DFT results

| Crystal | Space group | Case | Functional | Calculated band gap [eV] | expt. |
|---|---|---|---|---|---|
| tetragonal Ag<sub>2</sub>EuSi<sub>2</sub> | I4/mmm, tetragonal | - | hybrid DFT (HSE06) | 0.0 | - |
| BeCd3Se4 | I-42m | on the lattice of BeZn3Se4 | vdW-DF3-opt2 | 1.4 | - |
| monoclinic GaCdAgSe<sub>3</sub> | Cm, monoclinic | - | HSE12 | 1.2 | - |
| tetragonal Mg<sub>3</sub>BN<sub>3</sub> | P4/mmm, tetragonal | uniaxial [001] strain of -1.2% | MS0 | 0.6 | - |
| rhombohedral InPt | R-3m, rhombohedral | - | DFT (r2SCAN) | 0.0 | - |
| wurtz-stannite ZnAg<sub>2</sub>SiS<sub>4</sub> | - | - | DFT (r2SCAN) | 1.9 | ZnAg2SiS4 (Pc): optical gap = 3.28 eV (at an unstated temperature, by diffuse reflectance spectroscopy) |
| rhombohedral AuK<sub>3</sub>S<sub>2</sub> | R-3c, rhombohedral | - | DSH | 4.8 | - |
| BaAu2Ga2 | I4/mmm | +2.25% uniaxial strain along [001], other dimensions held | mBEEF | 0.0 | - |
| Li2BeSiTe4 | I-4 | at 4 GPa | DFT (r2SCAN) | 1.6 | - |
| delafossite CuYO<sub>2</sub> | R-3m, rhombohedral | -1% (11-20) biaxial strain | DFT (PBEsol) | 2.5 | unstrained CuYO2 (phase not stated): optical gap = 3.5 eV |
| trigonal SrP<sub>2</sub>O<sub>6</sub> | P-31m, trigonal | - | hybrid DFT (HSE06) | 7.5 | SrP2O6 (amorphous): optical gap = 6.8 eV (metaphosphate glass, thin sample, edge at 180 nm, VUV transmission edge) |
| triclinic Rb<sub>3</sub>CsAs<sub>4</sub>H<sub>4</sub> | P1, triclinic | - | hybrid DFT (HSE06) | 1.0 | - |